Crystal & Symmetry & System & Method & Result & lab value \\
\hline
Mg$_3$Hg & Pm$\bar{3}$m & - & GGA-PBEsol & volume 20.7 Å³ per atom & Mg3Hg (R32): volume = 21.68 Å³/atom (diffraction) \\
RuPtCu2Al8 & C2 & - & GGA-PBE & energy of formation -0.38 eV per atom & - \\
NbTi$_2$TaGe$_4$ & Pmmm & external pressure of 16 GPa & GGA-PBE & volume 15.2 Å³ per atom & - \\
NbVN$_2$ & Pmm2 & - & GGA-PBEsol & longest distance from Nb to its first shell of neighbours 2.236 Å & - \\